Simulation summary

- PtTe2 (space group P-3m1): r2SCAN+rVV10 N(E) within ~0.2 eV of EF 0.380 states/eV per atom, average vF 5.498 10⁵ m/s
- Mo (space group Im-3m): PBEsol N(E) within ~0.2 eV of EF 0.621 states/eV per atom, average vF 8.054 10⁵ m/s, isotropic shear modulus μ (Hill approximation) 129.3 GPa, Young's modulus E in the Hill approximation 336.4 GPa, stiffness matrix element C11 501.0 GPa, stiffness matrix element C12 172.7 GPa; vs experiment: shear modulus 116 GPa (bcc), Young's modulus 329 GPa (bcc), C11 465 GPa (bcc, single crystal), C12 174 GPa (cubic, single crystal)
- SnMoS4 (space group P3m1), on the lattice of SnMoSe4: LDA (remark: doubtful) N(E) within ~0.2 eV of EF 0.355 states/eV per atom
- CoCu (space group P-6m2): PBE N(E) within ~0.2 eV of EF 0.971 states/eV per atom, average vF 3.280 10⁵ m/s, spin polarization near the Fermi level -65.35 %, largest on-site spin moment 1.691 Bohr magnetons
- ZrRuSi2 (space group P4/mmm): LDA N(E) within ~0.2 eV of EF 0.546 states/eV per atom, average vF 5.007 10⁵ m/s
- hexagonal rhenium diboride, +2% uniaxial strain along [1-100]: PBEsol N(E) within ~0.2 eV of EF 0.211 states/eV per atom, strain energy per atom 6.591 meV atom⁻¹, uniaxial normal stress (compression negative) 11.53 GPa
- MgReSbBi (space group I4/mmm): optB88-vdW N(E) within ~0.2 eV of EF 0.792 states/eV per atom
- TiSnTe4 (space group P2/m): optB88-vdW N(E) within ~0.2 eV of EF 0.575 states/eV per atom, isotropic shear modulus μ (Hill approximation) 11.37 GPa, Young's modulus E in the Hill approximation 30.16 GPa, νH 0.326
- LiPt7 (space group Fm-3m): PBEsol N(E) within ~0.2 eV of EF 1.061 states/eV per atom, isotropic shear modulus μ (Hill approximation) 94.82 GPa, Young's modulus E in the Hill approximation 253.2 GPa, stiffness matrix element C11 347.7 GPa, stiffness matrix element C12 210.3 GPa, stiffness matrix element C44 117.7 GPa
- Pb2ZnTe3 (space group I4/mmm), at 2 GPa: PBE (remark: doubtful) N(E) within ~0.2 eV of EF 0.092 states/eV per atom
- PbNbO3 (space group Pm-3m), -3.6% biaxial strain in the (001) plane, other dimensions held: PBEsol N(E) within ~0.2 eV of EF 0.363 states/eV per atom, strain energy per atom 56.48 meV atom⁻¹, half-trace of the in-plane stress tensor (compression negative) -20.99 GPa
- Pb2CdSeTe2 (space group I4mm), +2% biaxial strain in the (001) plane: PW91 (remark: doubtful) N(E) within ~0.2 eV of EF 0.050 states/eV per atom
- Pb2HfRuO6 (space group C2/m): vdW-DF2 N(E) within ~0.2 eV of EF 0.349 states/eV per atom, spin polarization near the Fermi level -98.98 %, largest on-site spin moment 1.331 Bohr magnetons
- PtNiSi4 (space group R-3m): PBE N(E) within ~0.2 eV of EF 0.325 states/eV per atom
- Mo4CoNi (space group R-3m), at 3 GPa: PBE N(E) within ~0.2 eV of EF 1.267 states/eV per atom
- AgIn (space group P-6m2): r2SCAN+rVV10 N(E) within ~0.2 eV of EF 0.262 states/eV per atom, average vF 11.83 10⁵ m/s
- Ta (space group Im-3m): PW91 N(E) within ~0.2 eV of EF 1.364 states/eV per atom, average vF 5.888 10⁵ m/s, isotropic shear modulus μ (Hill approximation) 61.54 GPa, Young's modulus E in the Hill approximation 167.2 GPa, stiffness matrix element C11 265.7 GPa, stiffness matrix element C12 162.5 GPa; vs experiment: shear modulus 68.9 GPa, Young's modulus 186 GPa (wire), C11 260.2 GPa (bcc, 298 K), C12 161 GPa (bcc)
- IrPtSi2 (space group Pmn2_1): LDA N(E) within ~0.2 eV of EF 0.131 states/eV per atom
- rutile niobium dioxide (space group P4_2/mnm): LDA N(E) within ~0.2 eV of EF 0.497 states/eV per atom
- RuRhAl2 (space group Fm-3m), on the lattice of RuCoAl2: PBE N(E) within ~0.2 eV of EF 0.268 states/eV per atom, average vF 8.366 10⁵ m/s, isotropic shear modulus μ (Hill approximation) 144.1 GPa, Young's modulus E in the Hill approximation 366.4 GPa, stiffness matrix element C11 458.5 GPa, stiffness matrix element C12 171.1 GPa
- BaFeO3 (space group P6_3/mmc): r2SCAN N(E) within ~0.2 eV of EF 0.292 states/eV per atom, spin polarization near the Fermi level -100 %, largest on-site spin moment 1.732 Bohr magnetons
- C40 tantalum disilicide: r2SCAN+rVV10 N(E) within ~0.2 eV of EF 0.316 states/eV per atom, isotropic shear modulus μ (Hill approximation) 158.8 GPa, Young's modulus E in the Hill approximation 376.5 GPa, energy relative to the MoSi2-type phase -81.00 meV atom⁻¹, νH 0.185, longitudinal wave velocity of the polycrystalline aggregate 6.709 km/s; vs experiment: shear modulus 151 GPa (295 K, resonant ultrasound spectroscopy), Young's modulus 337 GPa (293 K), Poisson's ratio 0.19 (295 K, resonant ultrasound)
- TaNb2CO2 (space group Cm), +0.5% uniaxial strain along [010]: PBE N(E) within ~0.2 eV of EF 0.516 states/eV per atom, strain energy per atom 0.240 meV atom⁻¹, uniaxial normal stress (compression negative) 1.610 GPa
- Ta2WMoC4 (space group Amm2), +3% biaxial strain in the (010) plane, other dimensions held: PBEsol N(E) within ~0.2 eV of EF 0.639 states/eV per atom, strain energy per atom 45.46 meV atom⁻¹, half-trace of the in-plane stress tensor (compression negative) 21.03 GPa